| crystal | symmetry | case | experiment | functional | remark | result |
|---|---|---|---|---|---|---|
| LuGa2 | Cmmm | - | - | r2SCAN | - | magnetic moment 0.00 μB/atom |
| rhombohedral Sb2Te3 | R-3m | scheme: MBD-FI, parts: layers | - | HSE06+TS (on r²SCAN+D4's structures) | - | HSE06 exfoliation energy E_exf with TS dispersion correction 16.9 meV/Å² |
| ZnS2O6F2 | P-3 | - | - | r²SCAN+rVV10 | - | density ρ 3.11 g/cm^3; E_compound − E_competing phases -46 meV/atom; crystal binding energy relative to isolated atoms 4.08 eV/atom |
| Zr2NiAl3 | R-3m | (11-23) face | - | r2SCAN | - | surface energy σ 1.92 J m-2 |
| C-type Nd2O3 | - | - | Nd2O3 (Ia-3): optical gap = 4.8 eV (give or take 0.1, at an unstated temperature, by spectroscopic ellipsometry, on an epitaxial film) | HSE06 | 4f levels left out | theoretical energy gap 5.12 eV |
| Ag2InGaS4 | I-4 | - | - | HSE06+D3 | - | magnetic moment 0.00 μB/atom |
| BeCdSi2As4 | I-4 | - | - | r²SCANh | - | theoretical direct gap E_g^dir 1.97 eV; theoretical SOC-corrected band gap 1.83 eV; density ρ 4.66 g/cm^3; E_compound − E_competing phases 44 meV/atom |
| La3GaO | Pm-3m | (1 1 0) face | - | r²SCAN+rVV10 | - | workfunction 2.55 eV |
| Li3Ba2MgSb4 | P-4m2 | - | - | r²SCAN+rVV10 | - | magnetic moment 0.00 μB/atom |
| Y2BiO2 | I4/mmm | (1 0 1) face | - | r²SCAN+rVV10 | - | surface energy σ 1.03 J m-2 |
| Li8TaNb7O24 | R3 | Y on Ta's site | - | r²SCAN, against HSE06's band edges | - | position of the defect's donor level below E_CBM 3.73 eV; acceptor ionisation energy (E_A − E_V) 1.31 eV; ionisation energy of the defect's deepest level with respect to the closer band edge 1.31 eV; defect emission peak energy 0.57 eV; classical capture barrier height in the configuration coordinate diagram 0.03 eV |
| La6CoPd2 | P21/c | (0 1 1) face | - | RPBE | - | ΔE_H (RPBE) -0.65 eV |